Pt2HgSe3 (P-3m1): calculated and measured properties

### Lattice constant a
| source | value | notes |
|---|---|---|
| DFT-r2SCAN | 7.433 Å | calculated |
| DFT (LDA) | 7.329 Å | calculated |
| DFT-PBE | 7.5 Å | calculated |
| expt. | 7.348 Å | powder X-ray diffraction |

### Lattice constant c
| source | value | notes |
|---|---|---|
| DFT (LDA) | 5.179 Å | calculated |
| DFT-PBE | 5.457 Å | calculated |
| DFT-r2SCAN | 5.403 Å | calculated |
| expt. | 5.295 Å | powder X-ray diffraction |

### Density
| source | value | notes |
|---|---|---|
| r2SCAN+rVV10 | 10.92 g/cm³ | calculated |
| DFT-r2SCAN | 10.64 g/cm³ | calculated |
| DFT (LDA) | 11.32 g/cm³ | calculated |
| DFT-PBE | 10.34 g/cm³ | calculated |
| HSE06+D3 | 11.4 g/cm³ | calculated |
| expt. | 10.9 g/cm³ | jacutingaite, synthetic |